formula & space group & system & method & remark & result & measured \\
\hline
C3IN & P21/m & - & rVV10 & - & average volume per atom 20.6 Å³ per atom & - \\
cubic RhW$_{2}$ & #227 & - & rev-vdW-DF2 & - & density of states within about 0.2 eV of the Fermi energy 0.710 states/eV per atom & - \\
monoclinic AgBS$_{2}$ & #4 & - & evGW0@PBEsol & - & theoretical smallest direct gap 2.317 eV & - \\
LuScGe2 & Amm2 & - & MACE-MPA-0 (machine-learned potential) & - & bulk modulus 85 GPa & - \\
ScHfRhZn & P4mm & - & PBEsol & - & lowest zone-center optical phonon frequency (negative if imaginary) 112.0 cm⁻¹; phonon-limited basal-plane resistivity at 300 K 44.76 μΩ-cm; phonon-limited electrical resistivity ρ$_{c}$ at 300 K 59.05 μΩ-cm; total EPC strength λ 0.836; electron MFP at 300 K 2.861 nm & - \\
monoclinic BaCs$_{2}$Mg$_{2}$S$_{4}$ & #12 & - & PET-OMAD-S (machine-learned potential) & without LO-TO splitting & ω$_{max}$(Γ) 379 cm⁻¹ & - \\
monoclinic GeSi$_{5}$Ta$_{2}$V & #5 & - & r²SCAN & - & electron-phonon resistivity at 300 K 39.1 μΩ-cm & - \\
tetragonal CuHfPt$_{2}$ & #123 & - & r²SCAN & - & basal-plane ρλ 22.17 10⁻¹⁶ Ω m²; bulk resistivity × MFP, c direction 6.600 10⁻¹⁶ Ω m² & - \\
cubic GeNiPdZr & #216 & - & HSEsol & - & density of states within about 0.2 eV of the Fermi energy 0.310 states/eV per atom; mean Fermi speed 5.677 10⁵ m/s & - \\
monoclinic O$_{3}$PbTi & #12 & - & PBEsol & without LO-TO splitting & ω$_{max}$(Γ) 661 cm⁻¹ & O3PbTi (tetragonal perovskite, P4mm): highest zone-centre phonon 626.8 cm⁻¹ (ceramic, 300 K, unpolarised Raman) \\
rhombohedral MoV$_{4}$ & #166 & 16 GPa & AM05 & - & average volume per atom 12.5 Å³ per atom & - \\
tetragonal CTi$_{2}$ & #136 & - & PBEsol & - & phonon-limited basal-plane resistivity at 300 K 28.55 μΩ-cm; phonon-limited electrical resistivity ρ$_{c}$ at 300 K 20.51 μΩ-cm; total EPC strength λ 0.350; electron MFP at 300 K 4.888 nm & - \\
tetragonal CoCu$_{2}$NPd & #123 & (001) in-plane biaxial strain of -3% & PET-OMat-S (machine-learned potential) & - & lowest zone-center optical phonon frequency (negative if imaginary) 133.9 cm⁻¹ & - \\
orthorhombic Al$_{3}$InN$_{4}$ & #38 & (001) in-plane biaxial strain of -1.5% & r²SCAN & - & strain energy per atom 4.430 meV atom⁻¹; average in-plane normal stress (+ tensile, − compressive) -3.991 GPa & - \\
Na2HgBi & Cmcm & - & BEEF-vdW & doubtful: it relaxed to a cell whose proportions differ from the given one's by over 8% & ΔH$_{f}$ -0.21 eV atom⁻¹ & - \\
tetragonal Br$_{2}$Cl$_{4}$Cs$_{2}$Se & #139 & (001) in-plane biaxial strain of -3% & DSH & - & theoretical smallest direct gap 4.233 eV & - \\
antiperovskite InNTi$_{3}$ & - & - & PBEsol & - & average volume per atom 14.3 Å³ per atom & - \\
Ca2Ag3 & P-3m1 & - & PET-MAD-S 1.6 (machine-learned potential) & without LO-TO splitting & ω$_{max}$(Γ) 184 cm⁻¹ & - \\
monoclinic CdPd$_{6}$Pt$_{3}$Tl$_{2}$ & #12 & - & r²SCAN & - & density 14.72 g/cm³; average nearest-neighbor distance 2.818 Å; lattice parameter a 9.682 Å; length of lattice vector b 5.821 Å; c-axis lattice parameter 6.999 Å; β (conventional cell) 93.23 degrees & - \\
rhombohedral AgBa$_{2}$Cu & #160 & - & r²SCAN & - & lattice parameter a 4.637 Å; c-axis lattice parameter 25.12 Å; density 4.749 g/cm³; average nearest-neighbor distance 3.042 Å & - \\
monoclinic Si$_{4}$Ti$_{3}$Zr & #6 & - & SevenNet-l3i5 (machine-learned potential) & without LO-TO splitting & ω$_{max}$(Γ) 429 cm⁻¹ & - \\
NaTlS & P3m1 & - & r2SCAN0 & - & average volume per atom 26.9 Å³ per atom & - \\
monoclinic CdMgTe$_{7}$Zn$_{5}$ & #8 & - & MACE-MPA-0 (machine-learned potential) & without LO-TO splitting & ω$_{max}$(Γ) 242 cm⁻¹ & - \\
B3 BeTe & - & +6.75% shear deformation between [110] and [001] & PBEsol & - & lowest zone-center optical phonon frequency (negative if imaginary) 449.4 cm⁻¹; mean electronic dielectric constant ε$_{∞}$ 7.584; long-wavelength refractive index n$_{∞}$ averaged over polarisation directions 2.754 & unstrained BeTe (F-43m): refractive index 2.65 (at 589 nm); unstrained BeTe (zinc blende, F-43m): electronic permittivity 7 (298 K, infrared reflection) \\